formula  symmetry  system  functional  mean atomic volume [Å3/atom]  experiment
LiTi8O13  R-3  at 4 GPa  PBEsol  10  -
InBi  Pmmn  -1% biaxial strain in the (001) plane  PBEsol  29  unstrained InBi (P4/nmm): volume = 29.88 Å³/atom (diffraction)